Simulation summary

CoPO4 (P3121) | r2SCAN meta-GGA | maximum on-site magnetic moment: 2.84 Bohr magnetons | magnetic polarization J: 0.00 T | energy advantage of parallel spin alignment over the best alternative arrangement: -13 meV per magnetic atom [experiment: CoPO4 (Pnma): ordered moment = 3.1 μB (for Co, neutron powder diffraction)]
Rb₂Nb₂P₂S₁₁ (P2₁/m) | r2SCAN+rVV10 | formation enthalpy: -0.94 eV atom⁻¹
vanadium(III) oxyfluoride (P2₁/c) | r2SCAN+rVV10 | formation enthalpy: -2.98 eV atom⁻¹
RbLi₄F₅ (I4₁/amd) | an optimally tuned hybrid (PBE-based) | tuned short-range exact-exchange mixing parameter: 45.3 % | second central moment of the Wannier function used in the tuning procedure: 1.02 Å²
rocksalt lutetium monoselenide | r2SCAN meta-GGA | formation enthalpy: -1.76 eV atom⁻¹
YbSBr (Pmmn) | r2SCAN+rVV10 | theoretical density: 5.65 g/cm³ | formation energy with respect to competing phases: 68 meV per atom | cohesive energy (E_coh): 4.24 eV atom⁻¹ | density of states at the Fermi energy: 0.56 per eV per atom [experiment: density = 5.6 g/cm³ (FeOCl type, X-ray density)]
MgCu3H (Pm-3m) | r2SCAN meta-GGA | formation enthalpy: 0.08 eV atom⁻¹
Y₄PtGa₁₂ (Im3̄m) | DFT (PBE) | theoretical density: 7.12 g/cm³ | formation energy with respect to competing phases: -25 meV per atom | cohesive energy (E_coh): 3.79 eV atom⁻¹ | density of states at the Fermi energy: 0.19 per eV per atom
SrMgMn₂Sn₂ (P4/nmm) | r2SCAN meta-GGA | largest altermagnetic splitting between spin-up and spin-down bands: 0.37 eV | average altermagnetic spin splitting: 0.076 eV | altermagnetic (AM) stabilisation energy ΔE = min(E_non-AM) − min(EAM): 0.8 meV per magnetic atom
ScZrCoNiGa₂ (Pmn2₁), spin-unpolarized | DFT (PBE) | theoretical density: 6.90 g/cm³ | cohesive energy (E_coh): 4.81 eV atom⁻¹ | density of states at the Fermi energy: 0.66 per eV per atom
double perovskite Ba₂LuNbO₆ | HSE06 hybrid DFT | theoretical Eg: 4.53 eV
SrCu₂Te₂ (P3̄m1) | r2SCAN meta-GGA | average volume per atom: 25.5 Å³/atom
LiOsB (Fddd) | r2SCAN meta-GGA | theoretical density: 9.40 g/cm³ | formation energy with respect to competing phases: -6 meV per atom | cohesive energy (E_coh): 5.48 eV atom⁻¹ | density of states at the Fermi energy: 0.34 per eV per atom
CsYMgTe₂S (Cmcm) | HSE06 hybrid DFT | theoretical Eg: 2.48 eV
TlFe2OF5 (Immm) | r2SCAN+U | theoretical Eg: 1.92 eV
RbCr₂OSe₂ (P4/mmm) | r2SCAN+rVV10 | magnetization M: 0.00 μ_B/atom
Sr₃La₂Mn₂O₉ (I4mm) | r2SCAN+U (remark: the magnetic order is undecided) | maximum on-site magnetic moment: 3.35 Bohr magnetons | magnetic polarization J: 0.41 T | abs(P(EF)): 100 % | energy advantage of parallel spin alignment over the best alternative arrangement: 4 meV per magnetic atom
chalcopyrite zinc tin diarsenide | r2SCAN meta-GGA | magnetization M: 0.00 μ_B/atom
perchlorobenzene (P1̄) | r2SCAN+rVV10 | magnetization M: 0.00 μ_B/atom
BaPbV₂O₆ (I4mm) | r2SCAN meta-GGA | theoretical Eg: 0.78 eV
NaBeSb (P6̄m2) | HSE06 hybrid DFT | theoretical minimum direct band gap: 1.99 eV
Cs2ReI6 (Fm-3m) | r2SCAN+rVV10 | magnetization M: 0.00 μ_B/atom
Lu₂TiO₅ (Pnma) | r2SCAN meta-GGA | formation enthalpy: -3.70 eV atom⁻¹
V3CrSi8 (C222) | r2SCAN meta-GGA | magnetization M: 0.00 μ_B/atom